Simulation summary

- Ag2Cl6KY (#148): r2SCANh+SOC volume per atom 30 Å3/atom
- A15 PtTi3, at 3 GPa: PBEsol+DMFT calculated band gap 0.0 eV [experimental value: PtTi3 (Pm-3n) at ambient pressure: band gap = 0 eV (a metal, no gap)]